{"compound": "ordered Sn0.75Si0.75Ge0.5C", "space_group": "Cm", "method": "DFT-PBEsol", "lattice constant a [Å]": 13.55, "b-axis length [Å]": 3.479, "unit cell dimension c [Å]": 8.542, "ρ [g/cc]": 5.457, "mean nearest-neighbour (NN) spacing [Å]": 2.051, "conventional unit cell angle β [°]": 106.7}
{"compound": "indium oxyfluoride", "space_group": "Fddd", "system": "-0.75% (010) biaxial strain", "method": "DFT-PBE", "E_strain [meV atom⁻¹]": 1.403, "⟨σ∥⟩ (tension positive) [GPa]": -1.415}
{"compound": "Hf3Sc", "space_group": "P63/mmc", "system": "-0.8% [0001] uniaxial strain", "method": "DFT-PBE", "average strain perpendicular to the loading direction [%]": 0.196}
{"compound": "CGe2Si", "space_group": "P-4m2", "system": "-1% (001) biaxial strain", "method": "DFT-PBEsol", "lattice constant a [Å]": 3.529, "unit cell dimension c [Å]": 5.199, "ρ [g/cc]": 4.753, "mean nearest-neighbour (NN) spacing [Å]": 2.136, "min. Si–1NN distance [Å]": 2.324, "first-shell Si bond distance (max.) [Å]": 2.324}
{"compound": "zirconium disilicide", "space_group": "Fddd", "method": "CHGNet 0.3.0 (machine-learned potential)", "mean atomic volume [Å3/atom]": 16.8, "experiment": "ZrSi2 (Cmcm): volume = 16.71 Å³/atom (diffraction)"}
{"compound": "RuCuAl4", "space_group": "P4/nmm", "system": "-2% biaxial strain in the (001) plane", "method": "DFT-PBE", "density of states N(E) averaged over approximately EF ± 0.4 eV [states/eV per atom]": 0.431, "⟨σ∥⟩ (tension positive) [GPa]": -2.392}
{"compound": "Ba2O6PbSn", "space_group": "P4/mmm", "method": "DFT-PBE", "remark": "doubtful", "density of states N(E) averaged over approximately EF ± 0.2 eV [states/eV per atom]": 0.060}
{"compound": "In2Al3P2As3", "space_group": "R3m", "method": "r²SCAN+D4", "formation energy [eV atom⁻¹]": -0.51}
{"compound": "Co3FeMnNi3", "space_group": "P-4m2", "method": "PET-OMat-S (machine-learned potential)", "C44 [GPa]": 134.1, "Poisson's ratio (Hill)": 0.291, "speed of sound (longitudinal, polycrystalline) [km/s]": 5.651, "vt (polycrystal) [km/s]": 3.065, "Debye characteristic temperature from elastic data [K]": 456.5}
{"compound": "Cl4CoLi2", "space_group": "Cmmm", "system": "ε_biax = -4.5% in the (001) plane, all other strains zero", "method": "DFT-PBE", "maximum site-projected spin moment [μB]": 2.502, "E_strain [meV atom⁻¹]": 16.97, "⟨σ∥⟩ (tension positive) [GPa]": -3.310, "experiment": "unstrained Cl4CoLi2 (Cmmm): ordered moment = 2.1 μB (for Co, 1.5 K, zero-field neutron powder diffraction)"}
{"compound": "In8IrLa2", "space_group": "P4/mmm", "method": "SCAN", "mean atomic volume [Å3/atom]": 24.9, "experiment": "volume = 24.79 Å³/atom (293 K, diffraction)"}
{"compound": "ordered Sn0.5Ge0.5", "space_group": "P63/mmc", "method": "GFN1-xTB (tight binding)", "Voigt–Reuss–Hill shear modulus [GPa]": 30.38, "polycrystalline Young's modulus (Hill) [GPa]": 82.63, "energy relative to the C2/m phase [meV atom⁻¹]": 99.52}
{"compound": "SSe5Sn3", "space_group": "P3m1", "system": "-4.5% axial strain along [0001] at fixed cross-section", "method": "PBE+D3(BJ)", "mean nearest-neighbour (NN) spacing [Å]": 2.691, "min. Se–1NN distance [Å]": 2.707, "first-shell Se bond distance (max.) [Å]": 2.714}
{"compound": "silver metavanadate", "space_group": "C2/c", "method": "DFT-PBE", "lattice constant a [Å]": 11.35, "b-axis length [Å]": 10.63, "unit cell dimension c [Å]": 5.813, "ρ [g/cc]": 4.276, "mean nearest-neighbour (NN) spacing [Å]": 1.805, "conventional unit cell angle β [°]": 113.7, "experiment": "a = 10.437, b = 9.897, c = 5.532 Å (X-ray diffraction, on the paper's own axes); AgVO3 (orthorhombic): density = 5200 kg/m³"}
{"compound": "Ba2TiSnO6", "space_group": "P4/mmm", "method": "DFT-PBEsol", "computed electronic band gap [eV]": 1.90}
{"compound": "AlAuSe2", "space_group": "R3m", "method": "LAK", "density of states N(E) averaged over approximately EF ± 0.2 eV [states/eV per atom]": 0.140}
{"compound": "C2TeZn5", "space_group": "P-62m", "system": "-3% (0001) biaxial strain", "method": "DFT (r2SCAN)", "remark": "without LO-TO splitting", "highest optical phonon frequency at Γ [cm^-1]": 777}
{"compound": "alpha-zirconium", "space_group": "P63/mmc", "method": "RPBE", "remark": "without LO-TO splitting", "highest optical phonon frequency at Γ [cm^-1]": 149}
{"compound": "CHfNNb", "space_group": "P3m1", "method": "DFT-PBE", "formation energy [eV atom⁻¹]": -1.09}
{"compound": "Ni3PtSi4", "space_group": "Pm", "system": "-1.2% (010) biaxial strain", "method": "DFT-PBE", "mean atomic volume [Å3/atom]": 12.9}
{"compound": "NaNi2AgF7", "space_group": "C2/c", "method": "PBE+U", "formation energy [eV atom⁻¹]": -2.22}
{"compound": "BaBiNaO6Ti", "space_group": "F-43m", "method": "r²SCAN0", "computed minimum direct band gap [eV]": 3.212}
{"compound": "BIn2N3", "space_group": "P3m1", "method": "DFT-PBEsol", "ρ [g/cc]": 6.385, "mean nearest-neighbour (NN) spacing [Å]": 1.852, "lattice constant a [Å]": 3.241, "unit cell dimension c [Å]": 8.074, "average nearest-neighbor distance at the 4-coordinate In site [Å]": 2.100}
{"compound": "CoIr2", "space_group": "P-3m1", "system": "ε_biax = +3% in the (0001) plane, all other strains zero", "method": "DFT-PBEsol", "density of states N(E) averaged over approximately EF ± 0.2 eV [states/eV per atom]": 1.158, "average electron speed at the Fermi level [10⁵ m/s]": 4.233, "spin polarization ratio near the Fermi energy [%]": -21.17, "maximum site-projected spin moment [μB]": 1.690, "E_strain [meV atom⁻¹]": 54.58, "⟨σ∥⟩ (tension positive) [GPa]": 21.01}